compound, symmetry, functional, result, measured
chalcopyrite SnCdAs2, -, HSE06+D3, theoretical Eg^dir 0.43 eV; D_calc 5.83 g/cm3; energy relative to competing phases -29 meV per atom, "band gap = 0.26 eV (chalcopyrite, 0 K), density = 5.72 g/cm³ (chalcopyrite)"
orthorhombic V2SiO4, No. 62, r2SCAN+U, theoretical Eg^dir 2.28 eV, -
stannite Cu2HgSiTe4, I-42m, HSE06, theoretical Eg^dir 0.88 eV; D_calc 6.38 g/cm3; energy relative to competing phases -19 meV per atom, "density = 6.5416 g/cm³ (tetragonal, calculated from X-ray cell)"
wurtzite CuH, -, r²SCAN, theoretical Eg^dir 1.69 eV, -
LaBiHf2O7, P3121, HSE06, theoretical Eg^dir 4.93 eV, -
orthorhombic SnTe, No. 62, HSE06, theoretical Eg^dir 0.94 eV, "SnTe (NaCl type, Fm-3m): band gap = 0.18 eV (at L)"
orthorhombic Ta2TiSbTe6, No. 42, HSE06, theoretical Eg^dir 0.96 eV, -
tetragonal Be2SiP2Se, No. 119, r2SCANh, theoretical Eg^dir 2.18 eV; D_calc 3.08 g/cm3; energy relative to competing phases 10 meV per atom, -
triclinic Na2SbAsSe4, No. 2, HSE06, theoretical Eg^dir 1.35 eV, -
rock-salt MgSe, Fm-3m, HSE06, theoretical Eg^dir 3.59 eV; theoretical band gap in the presence of spin-orbit coupling 2.52 eV, "MgSe (zinc blende, F-43m): band gap = 4.05 eV (300 K)"
hexagonal AlScO3, No. 194, HSE06, theoretical Eg^dir 6.31 eV; D_calc 3.86 g/cm3; energy relative to competing phases 23 meV per atom, "AlScO3 (perovskite, Pnma): density = 4.28 g/cm³"
Ag4Bi2O5, Pnna, HSE06, theoretical Eg^dir 2.91 eV, -
triclinic Fe2F5, No. 2, r2SCAN+U, theoretical Eg^dir 1.14 eV, -
rhombohedral Ca7Si2Bi2, No. 166, HSE06, theoretical Eg^dir 1.36 eV, -
zinc-blende GeSi, -, HSE06+D3, theoretical Eg^dir 2.86 eV; theoretical band gap in the presence of spin-orbit coupling 0.99 eV; D_calc 4.03 g/cm3; energy relative to competing phases 16 meV per atom, "Si0.5Ge0.5 (alloy, amorphous): optical gap = 1.43 eV (film, hydrogenated a-Si,Ge:H, about 50 at.% Ge, magnetron sputtered, Tauc plot)"
hexagonal Rh3Ga3InAu7O14, No. 173, HSE06, theoretical Eg^dir 2.19 eV; theoretical band gap in the presence of spin-orbit coupling 1.61 eV, -
cubic In2RbCsO3, No. 198, r²SCAN, theoretical Eg^dir 3.02 eV, -
tetragonal SnGa2Tc, No. 113, HSE06, theoretical Eg^dir 0.71 eV, -
monoclinic Mn7Ba9O20, No. 15, r²SCAN, theoretical Eg^dir 1.49 eV; theoretical band gap in the presence of spin-orbit coupling 1.46 eV, -
Ti2PoO6, C2, HSE06, theoretical Eg^dir 3.60 eV; theoretical band gap in the presence of spin-orbit coupling 2.47 eV; D_calc 5.91 g/cm3; energy relative to competing phases 6 meV per atom, -
orthorhombic InAgS2, No. 19, r²SCAN, theoretical Eg^dir 1.06 eV, "InAgS2 (chalcopyrite, I-42d): band gap = 1.9 eV (direct, at unspecified low temperature, electroreflectance)"
tetragonal In2CuAgS4, No. 82, r2SCANh, theoretical Eg^dir 1.15 eV; D_calc 4.82 g/cm3; energy relative to competing phases 7 meV per atom, -
monoclinic CsInTeO3BrCl, No. 14, HSE06, theoretical Eg^dir 4.79 eV; theoretical band gap in the presence of spin-orbit coupling 4.71 eV; D_calc 3.62 g/cm3; energy relative to competing phases 71 meV per atom, -
orthorhombic SnSe, No. 40, HSE06, theoretical Eg^dir 1.28 eV; D_calc 5.90 g/cm3; energy relative to competing phases 16 meV per atom, "SnSe (orthorhombic (GeS-type, Pnma)): smallest direct gap = 1.07 eV (single crystal, 20 K, photoreflectance); SnSe (orthorhombic, Pnma): density = 6.18 g/cm³"